GaSe (#187), Se-site I (site 2 of 2), doped at 1 in 16, biaxially strained by -0.75% in the (0001) plane; PBE+D4; theoretical largest gap near EF 0.802 eV; theoretical HOMO-LUMO energy gap ΔEHL 0.000 eV [measured: undoped GaSe (layered bulk, P-6m2): band gap = 2.1 eV (photoluminescence)]
ZrSnSe4 (#74); GGA-PBEsol (remark: doubtful: it includes the strain energy of another functional's geometry); heat of formation -0.77 eV atom⁻¹
2H-ScCuO2 (11-20) surface (#194), t_film = 8.1 Å; GGA-PBE; electron affinity 2.08 eV
LiAg3Pd2H4 (010) surface (#38), t_film = 4.6 Å; GGA-PBE; D(E) averaged from about 0.2 eV below to about 0.2 eV above EF 0.138 states/eV per atom